First-principles data

At the r²SCAN level, NiCu in P-6m2, #187 (biaxial ε_∥ = -3%, (0001) plane) (remark: doubtful) shows a N(E) within ~0.2 eV of E_F of 1.090 states/eV per atom. At the rev-vdW-DF2 level, AgCu₂Al in F-43m, #216 (same cell size and shape as AgCu₂Sn) shows a N(E) within ~0.2 eV of E_F of 0.303 states/eV per atom and a mean carrier speed at the Fermi energy of 11.88 10⁵ m/s. At the PW91 level, TiGe in P6₃/mmc, #194 shows a N(E) within ~0.2 eV of E_F of 0.262 states/eV per atom and a mean carrier speed at the Fermi energy of 3.202 10⁵ m/s. At the LDA level, NbWS₄ in Cm, #8 ((100) biaxial strain, ε_∥ = +2%, ε_⊥ = 0) shows a N(E) within ~0.2 eV of E_F of 0.425 states/eV per atom. At the GGA-PBEsol level, NbMnN in I4₁md, #109 shows a N(E) within ~0.2 eV of E_F of 0.575 states/eV per atom and a highest spin moment of any atom of 2.011 μ_B. According to LDA+SOC, Mo has a N(E) within ~0.2 eV of E_F of 0.616 states/eV per atom and a mean carrier speed at the Fermi energy of 8.021 10⁵ m/s. At the LDA level, Sr₂CrMoO₆ in Fm-3m, #225 shows a N(E) within ~0.2 eV of E_F of 0.173 states/eV per atom, a DOS spin polarization near E_F of -95.50 % and a highest spin moment of any atom of 2.184 μ_B. According to GGA-PBEsol, TaNbAsSb in Imm2, #44 (external pressure of 7.5 GPa) has a N(E) within ~0.2 eV of E_F of 0.204 states/eV per atom. According to RPBE, GePb₃C₃Sn in Pm, #6 ((100) biaxial strain, ε_∥ = +2%, ε_⊥ = 0) has a N(E) within ~0.2 eV of E_F of 0.183 states/eV per atom. According to GGA-PBE, Au₂In in P6₃/mmc, #194 has a N(E) within ~0.2 eV of E_F of 0.284 states/eV per atom. At the GGA-PBEsol level, HfC in P6₃/mmc, #194 (initialized in the NiAs-type phase) shows a N(E) within ~0.2 eV of E_F of 0.230 states/eV per atom, a mean carrier speed at the Fermi energy of 4.817 10⁵ m/s, a Voigt–Reuss–Hill shear modulus of 140.5 GPa, a VRH Young's modulus of 349.6 GPa, a ΔE relative to the B1 phase of 559.3 meV per atom and a Poisson's ratio (Voigt–Reuss–Hill average) of 0.244. In experiments on HfC (Fm-3m), the shear modulus is 195 GPa (room-temperature experiment of Brown et al. 1966) and the Poisson's ratio is 0.18 (298 K). In experiments on HfC (rock salt, Fm-3m), the Young's modulus is 424 GPa. According to LDA, Sn₂PbSi in R3m, #160 (same cell size and shape as Sn₂GeSi) has a N(E) within ~0.2 eV of E_F of 0.085 states/eV per atom. At the GGA-PBEsol level, Fe₂Pt₃Ni₃ in Pmm2, #25 (biaxial ε_∥ = +2.4%, (001) plane) (remark: doubtful) shows a N(E) within ~0.2 eV of E_F of 0.771 states/eV per atom. At the RPBE level, In₂AlGaSe₆ in R3, #146 (remark: doubtful) shows a N(E) within ~0.2 eV of E_F of 0.016 states/eV per atom. According to GGA-PBE, PdZnAl₄ in I422, #97 (biaxial ε_∥ = +1.2%, (100) plane) has a N(E) within ~0.2 eV of E_F of 0.369 states/eV per atom, an energy difference ΔE with respect to the unstrained lattice of 1.729 meV per atom and an average in-plane stress (σ_xx + σ_yy)/2 (tensile > 0) of 1.199 GPa. At the r2SCAN+SOC level, WC-type ZrTe (biaxial ε_∥ = +1.5%, (0001) plane) (remark: doubtful) shows a N(E) within ~0.2 eV of E_F of 0.150 states/eV per atom. At the LDA level, HgS in P3121 (at 1 GPa) shows a N(E) within ~0.2 eV of E_F of 0.391 states/eV per atom. At the GGA-PBEsol level, Hf3Ru3BiAs2 in P3 (+4.5% biaxial strain in the (0001) plane) shows a N(E) within ~0.2 eV of E_F of 0.737 states/eV per atom, an energy difference ΔE with respect to the unstrained lattice of 46.90 meV per atom and an average in-plane stress (σ_xx + σ_yy)/2 (tensile > 0) of 8.637 GPa. At the GGA-PBE level, Mn₂P in P-62m, #189 (FM spin arrangement) shows a N(E) within ~0.2 eV of E_F of 0.885 states/eV per atom, a DOS spin polarization near E_F of 52.01 % and a highest spin moment of any atom of 2.582 μ_B. As measured, Mn2P (P-62m) has an ordered moment of 0.84 μB (for Mn, the largest, on two thirds of the pyramidal Mn, by neutron diffraction, on a polycrystal). At the GGA-PBE level, RuCo₃Si₄ in R3, #146 (+5.4% [1-100]/[0001] shear strain) shows a N(E) within ~0.2 eV of E_F of 0.537 states/eV per atom, a DOS spin polarization near E_F of -44.42 % and a highest spin moment of any atom of 0.270 μ_B. According to r²SCAN, ordered NiGe₀.₂₅Si₀.₇₅ in Pm, #6 (+1.12% [001]/[100] shear strain) has a N(E) within ~0.2 eV of E_F of 0.281 states/eV per atom. At the revTPSS level, Ag7In3 in C2 shows a N(E) within ~0.2 eV of E_F of 0.241 states/eV per atom. According to r²SCAN, W₃Pt in Cmmm, #65 (external pressure of 4.5 GPa) has a N(E) within ~0.2 eV of E_F of 0.490 states/eV per atom and a mean carrier speed at the Fermi energy of 6.009 10⁵ m/s. According to PW91, rock salt NbN (remark: doubtful) has a N(E) within ~0.2 eV of E_F of 0.459 states/eV per atom.